Simulation summary

crystal, space group, case, observed, functional, remark, result
Be4TeO7, #216, -, "a = 7.577 Å (cubic, neutron powder diffraction), density = 4.2 g/cm³ (cubic, powder, measured density)", r²SCAN, -, cell length a 7.582 Å; ρ 4.200 g cm⁻³; average nearest-neighbor distance ⟨dNN⟩ 1.652 Å
ordered Hf0.5Zr0.5TiN, #6, -, -, r²SCAN, -, enthalpy of formation -1.37 eV atom⁻¹
Ga2AlBAs4, P3m1, on the lattice of Ga2AlBP4, -, r²SCAN, -, lowest optical phonon frequency at Γ (imaginary shown as negative) 41.47 1/cm
ZnLaPtAu, R3m, on the lattice of MgLaPtAu, -, revTPSS, -, DOS near EF (about ±0.2 eV) 0.453 states/eV per atom; mean carrier speed at the Fermi energy 6.083 10⁵ m/s
AgHBrI, #6, -, -, r²SCAN, -, direction-averaged optical dielectric constant 4.016; directionally averaged long-wavelength refractive index 2.004
ordered Ga0.75Al0.25P, #8, -, -, r²SCAN, -, lowest optical phonon frequency at Γ (imaginary shown as negative) 79.07 1/cm
Ag3BiS4, #121, same cell size and shape as Ag3BiSe4, -, r²SCAN, without LO-TO splitting, top zone-centre optical mode 231 1/cm
Ag2VPO6, #12, pressure: 2 GPa, -, HSE, -, theoretical band gap Eg 3.24 eV
Hg3Sb2Cl2, #2, -, -, DFT-LDA, -, ω_max(Γ) of the simulation cell 271.5 1/cm
ordered CdS0.2Se0.4Te0.4, #160, -, -, r²SCAN, -, DOS near EF (about ±0.2 eV) 0.175 states/eV per atom
2H β-CuCNS, -, [0001]–[1-100] shear strain: +1.8%, "unstrained CuCNS (3-layer polytype, R3m): highest zone-centre phonon = 2173 cm⁻¹ (powder, Raman)", GGA-PBEsol, without LO-TO splitting, top zone-centre optical mode 2167 1/cm
K2MgBrClI2, #71, -, -, GGA-PBEsol, -, bulk modulus K 18 GPa